First-principles data

compound; space group; theory; mean atomic volume [Å^3/atom]; expt.
Ca12SbCl27; R-3; r2SCAN+rVV10; 24.4; -
Be2(SO4)F2; I-42m; r²SCAN; 14.8; -
Ta2VW6As; P4/nmm; r²SCAN; 16.1; -
BaSrFe2O5; C2; r2SCAN+rVV10; 15.0; -
FeB; Pm-3m; GGA-PBE; 7.7; FeB (Pnma): volume = 8.23 Å³/atom (300 K, diffraction)
NiInCl3; Pm-3m; r2SCAN+U+rVV10; 22.1; -
P2O2Cl2F2; P-1; r2SCAN+D4; 19.0; -
skutterudite SrRu4Sb12; -; r²SCAN; 24.1; -